Simulation summary

Crystal & Space group & Case & Functional & Remark & Highest-frequency Γ mode without LO–TO splitting [cm⁻¹] & lab value \\
\hline
L10 PdZn & - & +1.6% uniaxial strain along [001], other dimensions held & DFT (PBE) & without LO-TO splitting & 188 & - \\
AsRbSe2Sr3 & P4/mmm, tetragonal & - & DFT (PBEsol) & without LO-TO splitting & 186 & - \\
GeHfO8Si2 & Pmmm, orthorhombic & - & DFT (PBEsol) & without LO-TO splitting & 928 & - \\
hexagonal cadmium(II) selenide & - & -3% uniaxial strain along [0001] & PBE+D3 & without LO-TO splitting & 191 & - \\
epsilon-diindium trisulfide & - & - & DFT (PBE) & without LO-TO splitting & 317 & In2S3 (beta, I41/amd): highest zone-centre phonon = 368 cm⁻¹ (300 K, Raman) \\
Au2La2MgSn & P3m1, trigonal & - & PET-OMat-S (machine-learned potential) & without LO-TO splitting & 236 & - \\
ordered TiNCl0.5Br0.5 & Pmm2, orthorhombic & -0.75% biaxial strain in the (001) plane & DFT-LDA & without LO-TO splitting & 696 & - \\
Cu2InO4Sc & P-3m1, trigonal & - & DFT (PBE) & without LO-TO splitting & 696 & - \\
cadmium iron oxide & I41/amd, tetragonal & - & DFT (PBEsol) & without LO-TO splitting & 615 & CdFe2O4 (Fd-3m): highest zone-centre phonon = 644 cm⁻¹ (powder, Raman) \\
AgYF2I2 & R3m & - & SevenNet-l3i5+D3(BJ) (machine-learned potential) & without LO-TO splitting & 529 & - \\
ordered ZnSe0.5Te0.5 & R3m, rhombohedral & +1% biaxial strain in the (0001) plane & Stillinger-Weber (force field) & without LO-TO splitting & 310 & - \\
rutile tungsten(IV) oxide & P42/mnm, tetragonal & - & DFT (PBE) & without LO-TO splitting & 700 & - \\
CdHgSSe & P3m1 & -0.8% uniaxial strain along [0001] & MACE-MPA-0 (machine-learned potential) & without LO-TO splitting & 238 & - \\
bismuth monotelluride & Fm-3m, cubic & - & SevenNet-l3i5 (machine-learned potential) & without LO-TO splitting & 53 & BiTe (P-3m1): highest zone-centre phonon = 128 cm⁻¹ (film, Raman at room temperature) \\
ordered Cd0.5Zn0.5Se & P3m1, trigonal & +0.5% biaxial strain in the (0001) plane & PET-MAD-S 1.6 (machine-learned potential) & without LO-TO splitting & 207 & - \\
gallium monotelluride & - & two-dimensional crystal, on the lattice of GaSe & DFT (PBEsol) & without LO-TO splitting & 311 & - \\
Mg3PbS4 & Pm-3m, cubic & on the lattice of Mg3CdS4 & DFT (PBE) & without LO-TO splitting & 303 & - \\
Ga4In2N3Sb3 & Cm, monoclinic & - & PET-MAD-S 1.6 (machine-learned potential) & without LO-TO splitting & 720 & - \\
high cristobalite (silicon(IV) oxide) & - & - & DFT (PBE) & without LO-TO splitting & 1177 & SiO2 (P42/mnm): highest zone-centre phonon = 966.2 cm⁻¹ (Raman) \\
diindium selenide & I4/mmm, tetragonal & - & r2SCAN meta-GGA & doubtful: it relaxed to a cell whose proportions differ from the given one's by over 8%; without LO-TO splitting & 155 & - \\
BiNbO6Rb2 & Fm-3m, cubic & - & DFT (PBEsol) & without LO-TO splitting & 756 & - \\
actinium mononitride & P63mc, hexagonal & -0.75% biaxial strain in the (0001) plane & r2SCAN meta-GGA & without LO-TO splitting & 401 & - \\
O5Pb2S & C2/m, monoclinic & - & DFT (PBEsol) & without LO-TO splitting & 1067 & - \\
AlB2N3 & Fmm2, orthorhombic & - & r2SCAN+rVV10 & without LO-TO splitting & 1220 & - \\
Na2BaMgP2O8 & P-3 & -1.5% biaxial strain in the (0001) plane & DFT (PBE) & without LO-TO splitting & 1075 & - \\
Rb2MoCl6 & Fm-3m & - & DFT (PBE) & without LO-TO splitting & 318 & - \\
HgZnS2 & P3m1 & - & DFT (PBE) & without LO-TO splitting & 309 & - \\
Al2LiNi & Fm-3m, cubic & at 2 GPa & DFT (PBE) & without LO-TO splitting & 484 & - \\
CNNbTi & P3m1, trigonal & - & MACE-MPA-0 (machine-learned potential) & without LO-TO splitting & 511 & - \\
ordered Mg0.5Cd0.5Ga0.5Al1.5O4 & R3m, rhombohedral & - & MACE-MPA-0 (machine-learned potential) & without LO-TO splitting & 763 & - \\
titanium nitride fluoride & F-43m, cubic & - & DFT (PBE) & without LO-TO splitting & 513 & - \\
germanium & Cmcm, orthorhombic & - & r2SCAN meta-GGA & without LO-TO splitting & 309 & Ge (diamond, Fd-3m): highest zone-centre phonon = 300.7 cm⁻¹ (single crystal, 298 K, Raman scattering) \\